Crystal; Space group; System; Method; Remark; Volume per atom [Å³/atom]; experimental value
YGa2; P6/mmm; -; PET-OMat-S (machine-learned potential); -; 21.1; volume 21.05 Å³/atom (diffraction)
ZrTiNiSi3; Amm2; -; GGA-PBEsol; -; 14.8; -
TaNbO5; Pmn21; -1.5% biaxial strain in the (001) plane; LDA; -; 13.4; -
HfTiCSi; R3m; +1.5% biaxial strain in the (0001) plane; CHGNet 0.3.0 (machine-learned potential); -; 14.7; -
ordered W0.8Mo0.2N; Amm2; +1% uniaxial deformation along [010]; CHGNet 0.3.0 (machine-learned potential); -; 10.4; -
KMgP; P4/nmm; (110) in-plane biaxial strain of -1.5%; GGA-PBE; -; 25.3; -
ordered Ga0.8Al0.2As0.6Sb0.4; Cm; (001) in-plane biaxial strain of -1.6%; GGA-PBE; -; 25.6; -
CuAu-ordered Ga0.5Al0.5N; P-4m2; -; vdW-DF; -; 11.5; -
cubic perovskite SrTaO3; Pm-3m; -; PET-OMAD-S (machine-learned potential); -; 13.0; -
hexagonal diamond silicon; -; -; GGA-PBEsol; -; 20.0; Si (Fd-3m): volume 20.02 Å³/atom (298 K, diffraction)
ZrWN2; R-3m; -; CHGNet 0.3.0 (machine-learned potential); -; 11.4; -
RhIrO4; Cmmm; -; r²SCAN; -; 10.5; -
titanium orthosilicate (TiSiO4); I4_1md; under 3 GPa; GGA-PBE; -; 9.2; -
titanium dioxide (TiO2); P4_2/nmc; -; MACE-MPA-0 (machine-learned potential); -; 10.5; TiO2 (P42/mnm): volume 10.39 Å³/atom (300 K, diffraction)
TiSi5C6; P3m1; -; GGA-PBEsol; -; 10.8; -
rocksalt rubidium bromide; -; -; PET-OMat-S+D3(BJ) (machine-learned potential); -; 40.9; volume 40.65 Å³/atom (diffraction)
Fe3Co2Ni; P4/mmm; +2% uniaxial deformation along [001]; LDA; -; 10.6; -
Pt6SbAs; I4mm; -; PET-OMAD-S (machine-learned potential); -; 16.1; -
Ru2CuAl6; C2/m; under 2.5 GPa; GGA-PBE; -; 14.0; -
beta-GaS; P63/mmc; -2.25% biaxial strain in the (0001) plane; MACE-MPA-0+D3(BJ) (machine-learned potential); -; 21.1; unstrained GaS (P63/mmc): volume 21.57 Å³/atom (diffraction)
zincblende vanadium nitride; -; -; GGA-PBE; not the ground state; 11.0; VN (Fm-3m): volume 8.79 Å³/atom (diffraction)
Mg3SeTe2; Imm2; -1.5% uniaxial deformation along [100]; LDA; -; 30.3; -
cubic molybdenum monocarbide; Fm-3m; -; GGA-PBEsol; -; 10.2; -
AuSn8Sb; C222; (001) in-plane biaxial strain of -2.4%; r²SCAN; -; 27.1; -